{"compound": "hexagonal La2O2S", "system": "(0001)-plane biaxial strain: -0.75%", "method": "PBE", "remark": "doubtful", "static dielectric constant ε_0": 17.2}
{"compound": "SnPt2S6", "space_group": "P-31m", "method": "PBE+D3(BJ)", "remark": "without LO-TO splitting", "highest optical phonon frequency at Γ [cm⁻¹]": 333}
{"compound": "delta-WN", "method": "PBEsol", "in-plane ρλ product [10⁻¹⁶ Ω m²]": 5.406, "(ρλ)_c [10⁻¹⁶ Ω m²]": 4.828}
{"compound": "B2 NbRu", "space_group": "Pm-3m", "method": "PBE", "atomic volume [Å^3/atom]": 16.1, "measured": "volume 16.14 Å³/atom (diffraction)"}